Computed values

1. Ba2MgB2O6 in C2/m, #12: PET-OMat-S (machine-learned potential) average κL at 300 K 2.241 W m-1 K-1, Tr(κL)/3 at 300 K with zero isotopic mass variance 2.259 W m-1 K-1
2. β-Ga2O3 in C2/m, -3% biaxial strain in the (001) plane: PET-OMAD-S (machine-learned potential) average κL at 300 K 17.79 W m-1 K-1, Tr(κL)/3 at 300 K with zero isotopic mass variance 18.00 W m-1 K-1 [expt.: unstrained Ga2O3 (β, C2/m): thermal conductivity = 0.2 W/(cm K)]
3. ordered In0.5Al0.5P in P-4m2, #115, (001)-plane biaxial strain: +3%: PET-OMat-S+D3(BJ) (machine-learned potential) average κL at 300 K 32.91 W m-1 K-1, lattice thermal conductivity κ⊥ (normal to c) at 300 K 38.19 W m-1 K-1, lattice thermal conductivity κL along c at 300 K 22.37 W m-1 K-1, Tr(κL)/3 at 300 K with zero isotopic mass variance 33.00 W m-1 K-1
4. ordered In0.25Ga0.625Al0.125N in P3m1, #156: PET-MAD-S 1.6 (machine-learned potential) average κL at 300 K 59.04 W m-1 K-1, lattice thermal conductivity κ⊥ (normal to c) at 300 K 76.24 W m-1 K-1, lattice thermal conductivity κL along c at 300 K 24.64 W m-1 K-1, Tr(κL)/3 at 300 K with zero isotopic mass variance 63.45 W m-1 K-1
5. zinc-blende BeSe in F-43m: DFT-r2SCAN average κL at 300 K 102.5 W m-1 K-1, Tr(κL)/3 at 300 K with zero isotopic mass variance 245.1 W m-1 K-1
6. ordered Ge0.25Si0.75 in P3m1, #156, under an applied pressure of 2 GPa: PET-MAD-S 1.6 (machine-learned potential) average κL at 300 K 87.83 W m-1 K-1, lattice thermal conductivity κ⊥ (normal to c) at 300 K 97.44 W m-1 K-1, lattice thermal conductivity κL along c at 300 K 68.60 W m-1 K-1, Tr(κL)/3 at 300 K with zero isotopic mass variance 99.67 W m-1 K-1 [expt.: Ge0.25Si0.75 (alloy, amorphous): thermal conductivity = 0.76 W/(m K) (film, differential 3-omega), thermal conductivity = 0.76 W/(m K) (298 K, sputtered film, out-of-plane)]
7. wurtzite CdS in P63mc, -2% uniaxial strain along [11-20]: PET-OMAD-S (machine-learned potential) average κL at 300 K 14.04 W m-1 K-1, lattice thermal conductivity κ⊥ (normal to c) at 300 K 13.15 W m-1 K-1, lattice thermal conductivity κL along c at 300 K 15.80 W m-1 K-1, Tr(κL)/3 at 300 K with zero isotopic mass variance 14.77 W m-1 K-1 [expt.: unstrained CdS (P63mc): thermal conductivity = 20 W/(m K) (283 K, handbook value); unstrained CdS (greenockite, P63mc): thermal conductivity = 14 W/(m K) (in the basal plane); unstrained CdS (wurtzite, P63mc): thermal conductivity = 0.2 W/(cm K) (along c)]
8. half-Heusler YNiBi, under an applied pressure of 4 GPa: PET-MAD-S 1.6 (machine-learned potential) average κL at 300 K 8.823 W m-1 K-1, Tr(κL)/3 at 300 K with zero isotopic mass variance 8.913 W m-1 K-1